DFT results

PtTi6As2 [#189]
functional: PBEsol
bulk modulus: 154 GPa

Al5P3AsSb [#160]
functional: PET-MAD-S 1.6 (machine-learned potential)
bulk modulus: 70 GPa

SbInSe2 [Cm]
functional: PET-OMAD-S (machine-learned potential)
bulk modulus: 38 GPa

SiGeBi2Se6 [#157]
functional: HSE06+D3(BJ)
bulk modulus: 33 GPa

AlPt2Mo [#123]
functional: PBEsol
bulk modulus: 250 GPa

Ti3Cu [Pm-3n]
functional: N12
bulk modulus: 121 GPa

calcium zirconate [#148]
functional: MACE-MPA-0 (machine-learned potential)
bulk modulus: 115 GPa
experiment: CaZrO3 (Pnma): bulk modulus 154 GPa (high-pressure diffraction)

CsRbSb2STe3 [P1]
functional: PBEsol
bulk modulus: 11 GPa

Zn4SSeTe2 [#156]
functional: Stillinger-Weber (force field)
bulk modulus: 86 GPa

SnRaO3 [#221]
functional: PBEsol
bulk modulus: 146 GPa

La2MnZnN [P4/mmm]
functional: HSE06
bulk modulus: 76 GPa

Al3CuAs2S2 [#115]
functional: PBEsol
bulk modulus: 80 GPa

Al3Sr2Ge [#25]
functional: PET-OMat-S (machine-learned potential)
bulk modulus: 42 GPa

RuHf3CN3 [#221]
functional: PBEsol
bulk modulus: 281 GPa

antiperovskite InLa3O [#221]
functional: PET-OMAD-S (machine-learned potential)
bulk modulus: 64 GPa

AlCuBaSi2 [#119]
functional: PBEsol
bulk modulus: 79 GPa

BeZnIBr3 [P1]
functional: rVV10
bulk modulus: 12 GPa

AlGaPd2Cd4 [#187]
functional: SevenNet-l3i5 (machine-learned potential)
bulk modulus: 83 GPa

AgLaAs [#194]
functional: HSE06
bulk modulus: 78 GPa

CaHAs [#62]
functional: PET-MAD-S 1.6 (machine-learned potential)
bulk modulus: 45 GPa

Ga5IrHf [#123]
functional: PBEsol
bulk modulus: 125 GPa

AlIn2Sc2N5 [#166]
functional: PBEsol
bulk modulus: 206 GPa

PbMgCs2S4 [#121]
functional: PET-OMAD-S (machine-learned potential)
bulk modulus: 21 GPa

manganese disilicide [#123]
functional: PBEsol
bulk modulus: 187 GPa

MoW2Nb [#216]
functional: PBEsol
bulk modulus: 277 GPa

Li2CsSb [#38]
functional: SevenNet-0 (machine-learned potential)
bulk modulus: 17 GPa

Pt3Ti5 [#115]
functional: PET-OMat-S (machine-learned potential)
bulk modulus: 179 GPa

AgCoNb [#194]
functional: MACE-MPA-0 (machine-learned potential)
bulk modulus: 171 GPa

ZnCo3Al2 [P4/mmm]
functional: PET-OMat-S (machine-learned potential)
bulk modulus: 170 GPa

AgCu2W [#123]
functional: PET-MAD-S 1.6 (machine-learned potential)
bulk modulus: 164 GPa

MgCoSb [#216]
functional: HISS
bulk modulus: 103 GPa

scandium monosulfide [#187]
functional: PET-OMAD-S (machine-learned potential)
bulk modulus: 98 GPa